Simulation summary

| Compound | Symmetry | System | Theory | Remark | Average electron effective mass [mₑ] | observed |
|---|---|---|---|---|---|---|
| cubic zinc oxide (ZnO) | #216 | -1% biaxial strain in the (001) plane | WC | - | 0.12 | unstrained ZnO (hexagonal, P63mc): electron mass 0.27 m_e (300 K) |
| GaAlP2 | P-4m2 | -2% biaxial strain in the (001) plane | WC | - | 0.46 | - |
| orthorhombic GaSc₂N₃ | #71 | - | r2SCAN | - | 0.41 | - |
| orthorhombic AlIn₂As₃ | #44 | - | PBEsol | doubtful: the gap is so narrow that the bands may be inverted | 0.02 | - |
| zinc-blende ZnS | F-43m | - | TPSS | - | 0.18 | electron mass 0.2 m_e (infrared cyclotron resonance in pulsed fields) |
| tetragonal ordered Mg₀.₅Zn₀.₅O | #115 | +1.6% biaxial strain in the (100) plane, other dimensions held | PBEsol | - | 0.25 | - |
| tetragonal ZnSnO₂ | #122 | - | r2SCAN | - | 0.41 | - |
| 3C-SiC | F-43m | +2% uniaxial strain along [110], other dimensions held | WC | doubtful: the result may have an error that comes from the set-up or the analysis | 0.30 | unstrained SiC (3C, F-43m): electron mass 0.32 m_e (conductivity) |
| zincblende indium phosphide | - | -2.25% uniaxial strain along [001] | GLLB-SC | - | 0.08 | unstrained InP (zincblende, F-43m): electron mass 0.08 m_e (298 K) |
| zincblende copper(I) chloride | - | - | PBE | - | 0.20 | electron mass 0.43 m_e |
| InAlN2 | R-3m | - | PBEsol | doubtful | 0.33 | - |
| antifluorite lithium telluride | - | - | PBE | - | 0.35 | - |